First-principles data

According to hybrid DFT (HSE06), In2Rh4HfSi (space group P4/mmm, tetragonal) (remark: without LO-TO splitting) has a highest Γ-point phonon frequency of 246 cm⁻¹. When Ni2B (I4/mcm) is measured, the band gap is 0 eV (metallic, no gap). At the BEEF-vdW level, Ni2B (space group I4/mcm, tetragonal) shows a computed electronic band gap of 0.00 eV. According to r²SCAN+rVV10, Sn5Ge3O8 (space group P4mm, tetragonal) ((001) plane strained biaxially by +1.5%) has an ε_zz (z normal to the (001) plane) of -1.105 %. According to MEAM (force field), Co2Fe2Mn3 (space group R3m, rhombohedral) ((0001) plane strained biaxially by +0.5%) has an atomic volume of 11.8 A^3/atom. At the DFT (r2SCAN) level, GaBiTeO6 (space group P312, trigonal) shows a C13 of 99.13 GPa, a C33 of 187.8 GPa, a C44 of 75.60 GPa, a Voigt-Reuss-Hill Poisson ratio ν_VRH of 0.304, a polycrystalline longitudinal elastic wave velocity v_l of 5.813 km/s and a v_t (polycrystal) of 3.084 km/s. According to v2-sregTM, NiVPt2Ge2 (space group P-4m2, tetragonal) has a net spin moment of 0.36 Bohr magnetons per atom. At the r²SCAN+rVV10 level, Sn2GeS6 (space group R-3) (at 4 GPa) shows a lattice parameter along the a axis of 6.127 angstrom, a unit-cell parameter c of 16.57 angstrom, a D_calc of 4.645 g/cc, a mean NN distance of 2.437 angstrom, a minimum first-shell distance around Ge of 2.407 angstrom and a maximum distance from Ge to its first-shell neighbors of 2.407 angstrom. According to MACE-MPA-0 (machine-learned potential), SrMg2P2O8 (space group R-3) (remark: without LO-TO splitting) has a highest Γ-point phonon frequency of 1098 cm⁻¹. At the DFT (PBEsol) level, ZnLaCsF6 (space group P312, trigonal) shows an atomic volume of 21.2 A^3/atom. At the r²SCAN+rVV10 level, InGeTe4 (space group Cmc2_1, orthorhombic) (at p = 1.5 GPa) shows an atomic volume of 28.5 A^3/atom. At the hybrid DFT (HSE06) level, NbHfPb2O6 (space group Fm-3m, cubic) shows a computed electronic band gap of 0.00 eV. According to EAM (force field), Ti4TaAl5 (space group P4/mmm) (-0.8% biaxial strain in the (001) plane) (remark: doubtful: it relaxed to a cell whose proportions differ from the given one's by over 8%) has an atomic volume of 17.4 A^3/atom. At the WC level, ZnCoBa2O2S2 (space group P3m1, trigonal) (remark: doubtful) shows a conduction-band effective mass of 1.29 m₀. According to MACE-MPA-0 (machine-learned potential), ZnMnCaF6 (space group P312, trigonal) has a lowest q = 0 optical phonon frequency ν_opt (minus sign if imaginary) of 96.28 cm⁻¹. According to MS1, Ru4WMo5 (space group P4/mmm, tetragonal) (remark: doubtful: it includes the strain energy of another functional's geometry) has a formation energy per atom of 0.25 eV/atom. According to DFT (PBEsol), Zn7Zr6 (space group R-3m, rhombohedral) has a lowest q = 0 optical phonon frequency ν_opt (minus sign if imaginary) of 80.37 cm⁻¹. At the r²SCAN+D3(BJ) level, InGeP (space group P3m1, trigonal) ((0001) plane strained biaxially by +1.5%) shows a strain energy E_s of 5.008 meV per atom and a mean in-plane normal stress in the tension-positive convention of 2.152 GPa. At the DFT (PBEsol) level, ReLi2O3 (space group R-3c, rhombohedral) (remark: not the ground state) shows a net spin moment of 0.12 Bohr magnetons per atom. According to DFT (r2SCAN), AgSrAs (space group I4_1md, tetragonal) has a bulk elastic modulus of 56 GPa. In the lab, TaS2 (3-layer polytype, R3m) at ambient pressure shows a = 3.32, c = 17.94 Å (powder X-ray diffraction). In the lab, TaS2 (β, hexagonal) at ambient pressure shows a density of 7.05 g/cm³. At the r²SCAN+D3(BJ) level, TaS2 (space group R3m, rhombohedral) (at p = 6 GPa) shows a lattice parameter along the a axis of 3.266 angstrom, a unit-cell parameter c of 17.20 angstrom, a D_calc of 7.681 g/cc, a mean NN distance of 2.442 angstrom and a S-site bond length averaged over the 3 nearest neighbours of 2.443 angstrom. According to DFT (PBEsol), TiPtNiHg (space group I-4m2) has a computed electronic band gap of 0.00 eV. According to hybrid DFT (HSE06), RuCrP (space group Pnma, orthorhombic) (at p = 7.5 GPa) has a computed electronic band gap of 0.39 eV. At the optB88-vdW level, RhCu4Ag4 (space group I4/mmm) shows a density of states N(E) averaged over approximately E_F ± 0.2 eV of 0.372 states/eV per atom. According to r²SCAN+D3(BJ), C4H10N2O4 (space group P2_12_12_1, orthorhombic) (at p = 4 GPa) has a maximum distance from C to its first-shell neighbors of 1.319 angstrom and a volumetric change of -10.29 %. According to DFT (r2SCAN), Ta5ZrB6 (space group C2/m, monoclinic) ((001) plane strained biaxially by +2%) has a density of states N(E) averaged over approximately E_F ± 0.4 eV of 0.193 states/eV per atom, a strain energy E_s of 14.83 meV per atom and a mean in-plane normal stress in the tension-positive convention of 9.299 GPa. At the ωB97X level, MoK2OCl5 (space group I4mm, tetragonal) (-3% uniaxial strain parallel to [100]) shows a computed electronic band gap of 7.74 eV. At the DFT (PBEsol) level, Y2Zr2O7 (space group Fd-3m) (+1.2% uniaxial strain along [001]) shows an atomic volume of 13.0 A^3/atom. At the hybrid DFT (HSE06) level, ZnAg2GeSSe3 (space group Cm, monoclinic) shows a D_calc of 5.341 g/cc, a mean NN distance of 2.387 angstrom, a lattice parameter along the a axis of 7.831 angstrom, a unit-cell parameter b of 7.952 angstrom, a unit-cell parameter c of 7.336 angstrom and a lattice parameter β (conventional cell) of 122.0 °. According to SevenNet-l3i5 (machine-learned potential), Co4Ta3Ge4 (space group Immm, orthorhombic) has an atomic volume of 14.0 A^3/atom. According to rigid-ion Morse (force field), Ni2SiO4 (space group Fd-3m, cubic) (uniaxial [111] strain of -1.5%, laterally clamped) has a strain energy E_s of 2.444 meV per atom and a longitudinal stress in uniaxial tension (+) or compression (−) of -5.570 GPa. According to DFT (PBEsol), RuOs3Ta12 (space group I4/mmm, tetragonal) has a computed electronic band gap of 0.00 eV. In experiments on WMnBa2O6 (Fm-3m), the ordered moment is 4.5 μB (for Mn, give or take 0.1, at 2 K, by neutron diffraction, on a powder). According to hybrid DFT (HSE06), double perovskite WMnBa2O6 (space group Fm-3m, cubic) (remark: not the ground state) has a maximum local spin moment of 4.529 μB.